DFT results

Zr3Se (zirconium selenide) (P4_2/n, No. 86) | r²SCAN | ρ_calc 7.10 g/cm3 | decomposition energy (negative if stable) 5 meV per atom | E_coh per atom 5.69 eV/atom | DOS at the Fermi level 0.66 per eV per atom
zircon-type VHoO4 | HSE (remark: 4f levels left out) | theoretical smallest valence-to-conduction band separation at the same k-point 4.48 eV | theoretical band gap with SOC 4.48 eV [expt.: band gap = 3.79 eV (optical absorption)]
Gd3YO6 (gadolinium yttrium oxide) (Ia-3, No. 206) | r2SCAN+rVV10 | largest local moment 6.85 μB | J_s 0.00 T | energy of the lowest non-ferromagnetic order relative to the ferromagnetic state -5 meV per magnetic atom
spinel Ni2GeO4 | r2SCAN+U | elongation ratio of the Wulff shape 1 | Wulff shape flatness 1 | percentage of total facet area from the dominant form in the equilibrium morphology 42 % | sphericity of the equilibrium crystal shape 0.965
phenakite-type MoLi2O4 | HSE | theoretical electronic band gap 6.0 eV
MgTi3N4 (magnesium titanium nitride) (C2/m, No. 12) | r²SCAN | net spin moment 0.0 Bohr magnetons per atom
InRuO4 (indium ruthenium oxide) (P2_1/c, No. 14) | r²SCAN | theoretical smallest valence-to-conduction band separation at the same k-point 0.70 eV
spinel Mn2CoO4 | r2SCAN+U (remark: the magnetic order is undecided) | largest local moment 3.33 μB | J_s 0.00 T | energy of the lowest non-ferromagnetic order relative to the ferromagnetic state -57 meV per magnetic atom [expt.: Mn2CoO4 (spinel): saturation moment per atom = 0.014 μB (4 K)]
SrNi4P3 (strontium nickel phosphide) (P4/mmm, No. 123) | r²SCAN | shear modulus μ 43 GPa | Young's modulus E 114 GPa
Zn2Li3SbO6 (C2/m, No. 12) | HSE | theoretical smallest valence-to-conduction band separation at the same k-point 4.77 eV | theoretical band gap with SOC 4.60 eV
GeW6O18 (Amm2, No. 38) | r²SCAN | net spin moment 0.0 Bohr magnetons per atom
Zn3Ni36FeO40 (zinc nickel iron oxide) (P-1, No. 2) | HSE (remark: the magnetic order is undecided) | largest local moment 3.41 μB | J_s 0.06 T | energy of the lowest non-ferromagnetic order relative to the ferromagnetic state -96 meV per magnetic atom
CuMnZrS4 (copper manganese zirconium sulfide) (Imma, No. 74), (011) facet | r²SCAN | r2SCAN E_ads(NH3, molecular) -1.32 eV
PdSe (palladium selenide) (P6_3/mmc, No. 194) | r2SCAN+rVV10 | ρ_calc 8.48 g/cm3 | decomposition energy (negative if stable) 69 meV per atom | E_coh per atom 3.88 eV/atom | DOS at the Fermi level 0.46 per eV per atom [expt.: PdSe (P42/m): density = 7.8 g/cm³]
NbO(PO4) (P4/n) | r²SCAN | ρ_calc 4.00 g/cm3 | decomposition energy (negative if stable) -37 meV per atom | E_coh per atom 6.12 eV/atom
Ru2SiB2 (Cmmm, No. 65) | r²SCAN | ρ_calc 8.17 g/cm3 | decomposition energy (negative if stable) 374 meV per atom | E_coh per atom 6.01 eV/atom | DOS at the Fermi level 0.36 per eV per atom
A15 W3Si (Pm-3n) | r²SCAN | bulk elastic modulus 298 GPa
Ba3Au4Ga4 (Immm), neutral Ga vacancy, Ga-rich | r²SCAN | energy of formation 0.5 eV
ordered Sc0.125Ga0.875N (Cm, No. 8), point defect Ca_i | the study of a defect (r2SCAN, against HSE06's band edges) | formation energy of the defect with the Fermi level at mid-gap, under growth conditions that favour it 4.52 eV | interstitial formation energy at mid-gap (elemental reference) 3.25 eV
Ca3Al2O6 (calcium aluminum oxide) (R-3, No. 148) | r²SCAN | atomic volume 14 Å³/atom [expt.: Ca3Al2O6 (Pm-3m): volume = 13.43 Å³/atom (diffraction)]
Sr2Hf7O16 (strontium hafnium oxide) (R-3, No. 148) | PBE0 | atomic volume 13 Å³/atom
Bi16Zr7TiO40 (bismuth zirconium titanium oxide) (Cm, No. 8) | r2SCANh | theoretical electronic band gap 2.5 eV
cubic BP, point defect Sn_P | r2SCAN, against HSE06's band edges | E_A − E_V 0.79 eV | depth of the deepest CTL from the closest band edge 0.79 eV
Y2Sc2O (yttrium scandium oxide) (P4/mmm, No. 123) | r2SCAN+rVV10 | elongation ratio of the Wulff shape 1.05 | Wulff shape flatness 1 | percentage of total facet area from the dominant form in the equilibrium morphology 29 % | surface energy weighted by Wulff facet area fractions 1.34 J m-2 | ΔE_f (5 nm particle) -1.013 eV/atom | sphericity of the equilibrium crystal shape 0.96